Formula & Symmetry & Method & Volume by a learned potential, on a structure that it relaxed and DFT didn't [Å³ per atom] & Formation energy by a learned potential, on a structure that it relaxed and DFT didn't [eV per atom] & Energy above rivals by a learned potential, on a structure that it relaxed and DFT didn't [meV per atom] & observed \\
\hline
orthorhombic VGaB & Cmcm & a learned potential, on a structure that the potential relaxed and DFT didn't & 11.00 & -0.423 & 150 & - \\
hexagonal SrCaNi & P$\bar{6}$2m & a learned potential, on a structure that the potential relaxed and DFT didn't & 28.71 & 0.038 & 112 & - \\
trigonal BaFe$_4$O$_7$ & P312 & a learned potential, on a structure that the potential relaxed and DFT didn't & 13.07 & -2.013 & 8 & BaFe4O7 (P63/m): volume 13.27 Å³/atom (diffraction) \\
triclinic Na$_3$Al$_3$P$_4$O$_{16}$ & P$\bar{1}$ & a learned potential, on a structure that the potential relaxed and DFT didn't & 10.72 & -2.845 & 48 & - \\
KNiAs & Pnma & a learned potential, on a structure that the potential relaxed and DFT didn't & 24.71 & -0.389 & 35 & - \\
BaPtHg & P4/nmm & a learned potential, on a structure that the potential relaxed and DFT didn't & 26.55 & -0.553 & 138 & - \\
triclinic Li$_6$Al$_2$GeO$_8$ & P$\bar{1}$ & a learned potential, on a structure that the potential relaxed and DFT didn't & 9.93 & -2.634 & 44 & - \\
orthorhombic BaRhGe & Pnma & a learned potential, on a structure that the potential relaxed and DFT didn't & 26.52 & -0.571 & 133 & - \\
trigonal Na$_3$ErCl$_6$ & P$\bar{3}$c1 & a learned potential, on a structure that the potential relaxed and DFT didn't & 25.22 & -2.323 & 7 & Na3ErCl6 (P21/c): volume 25.21 Å³/atom (diffraction) \\
orthorhombic HfTi$_2$Al$_7$ & Pmm2 & a learned potential, on a structure that the potential relaxed and DFT didn't & 16.26 & -0.382 & 48 & - \\
Ir2BeSi & Fm-3m & a learned potential, on a structure that the potential relaxed and DFT didn't & 11.67 & -0.662 & 40 & - \\
hexagonal Rb$_{14}$Si$_3$O$_{13}$ & P6$_3$ & a learned potential, on a structure that the potential relaxed and DFT didn't & 22.07 & -2.030 & 101 & - \\
orthorhombic CaLaPt & Pnma & a learned potential, on a structure that the potential relaxed and DFT didn't & 30.59 & -0.682 & 73 & - \\
tetragonal CsCuMoSe$_4$ & I$\bar{4}$ & a learned potential, on a structure that the potential relaxed and DFT didn't & 27.89 & -0.684 & 59 & - \\
orthorhombic CaYSi$_2$ & Pmmn & a learned potential, on a structure that the potential relaxed and DFT didn't & 22.22 & -0.705 & 13 & - \\
Sm3Sc3Pd2Au & P-62m & a learned potential, on a structure that the potential relaxed and DFT didn't & 23.46 & -0.593 & 40 & - \\
ZrCu2GeSi & P4/nmm & a learned potential, on a structure that the potential relaxed and DFT didn't & 14.70 & -0.399 & 47 & - \\
tetragonal LiMgRe$_2$Al$_2$ & P4mm & a learned potential, on a structure that the potential relaxed and DFT didn't & 15.73 & -0.126 & 104 & - \\
rhombohedral SrLaCu$_2$O$_6$ & R32 & a learned potential, on a structure that the potential relaxed and DFT didn't & 11.13 & -1.870 & 98 & - \\
cubic LiYPtSn & F$\bar{4}$3m & a learned potential, on a structure that the potential relaxed and DFT didn't & 18.38 & -0.975 & -22 & - \\
cubic La$_6$Cu$_{16}$Al$_7$ & Fm$\bar{3}$m & a learned potential, on a structure that the potential relaxed and DFT didn't & 17.48 & -0.276 & 57 & - \\
rhombohedral MoTcO$_6$ & R3 & a learned potential, on a structure that the potential relaxed and DFT didn't & 12.41 & -1.526 & 104 & - \\
orthorhombic PrFeB$_4$ & Pbam & a learned potential, on a structure that the potential relaxed and DFT didn't & 10.08 & -0.478 & 35 & - \\
monoclinic CaLa$_2$PtGe$_2$ & C2/m & a learned potential, on a structure that the potential relaxed and DFT didn't & 25.56 & -0.881 & 68 & - \\